Computed values

ordered Cd0.25Zn0.75S0.5Te0.5 (#35), +1% equibiaxial strain in (010) by rSCAN → computed minimum direct band gap 1.162 eV
La3In4Cl (I4/mcm) by PET-OMat-S (machine-learned potential) (remark: without LO-TO splitting) → maximum zone-center phonon frequency (no LO-TO splitting) 186 cm^-1
Al3BiAsSb (P3m1) by LDA → volume per atom 27 Å^3/atom
NbMoCN (#25) by SevenNet-l3i5 (machine-learned potential) → volume per atom 11 Å^3/atom
ZrSb2 (#70) by PBE → volume per atom 24 Å^3/atom; vs expt.: ZrSb2 (Pnnm): volume = 24.13 Å³/atom (diffraction)
MgPt (Pm-3m) by PET-OMat-S (machine-learned potential) → relative total energy (P213 phase taken as zero) -119.7 meV per atom
ZrSnO4 (#115) by PBEsol → volume per atom 11 Å^3/atom
TiSi3O8 (#71) by PBEsol → effective mass of electrons 1.46 m0
ordered Sn0.75Si0.25O2 (#12) by PBE → computed band gap 1.2 eV
HfTaSi2 (#123) by r2SCAN → heat of formation -0.3 eV atom⁻¹
In2NiSn (P4/mmm) by PET-OMat-S (machine-learned potential) → GH 7.17 GPa, Young's modulus (Voigt–Reuss–Hill average) 20.66 GPa, elastic constant C11 86.97 GPa, elastic constant C12 47.83 GPa, elastic constant C13 47.66 GPa, elastic constant C33 68.31 GPa
NaMgGaO3 (C2/c) by PBE → mh* (harmonic average over directions) 2.616 m0